{"formula": "InAlF6", "sg": "R-3, rhombohedral", "xc": "DFT-r2SCAN", "In phonon band center [1/cm]": 186, "Al phonon band center [1/cm]": 459, "F phonon band center [1/cm]": 328}
{"formula": "Ta5N6", "sg": "P6_3/mcm, hexagonal", "xc": "DFT-r2SCAN", "mean atomic volume [A^3/atom]": 11.0, "measured": "volume = 10.92 Å³/atom (diffraction)"}